Q: What does DFT-LDA give for ordered Mg₀.₅Cd₀.₅O (I4̄2d, tetragonal)?
A: The ΔHf is -2.04 eV per atom.

Q: What does DFT-LDA give for Ba2ScNaO4 (P4/mmm)?
A: The ΔHf is -2.87 eV per atom.

Q: What does DFT (PBEsol) give for CaCuLaZn (P3m1, trigonal)?
A: The ΔHf is -0.08 eV per atom.

Q: What does HSE06 hybrid DFT give for Ge₆LaPt₂Sr (Amm2, orthorhombic)?
A: The ΔHf is -0.77 eV per atom.

Q: What does DFT (PBEsol) give for AlGaMgO₄ (Cmc2₁, orthorhombic)?
A: The ΔHf is -2.53 eV per atom.

Q: What does rev-vdW-DF2 give for Ca₄S₅Sr₂Te (C2, monoclinic) (remark: doubtful: it includes the strain energy of another functional's geometry)?
A: The ΔHf is -2.23 eV per atom.

Task: estimate the DFT (PBEsol) result for HfZnAl2 (P4/mmm).
Answer: ΔHf -0.40 eV per atom

Task: estimate the r²SCAN+D3(BJ) result for stannite copper zinc tin sulfide (remark: doubtful: it includes the strain energy of another functional's geometry).
Answer: ΔHf -0.63 eV per atom
Experimentally, Cu2ZnSnS4 (I-4) has a formation enthalpy of -0.606 eV per atom (at 298 K, by reaction calorimetry from simple sulphides).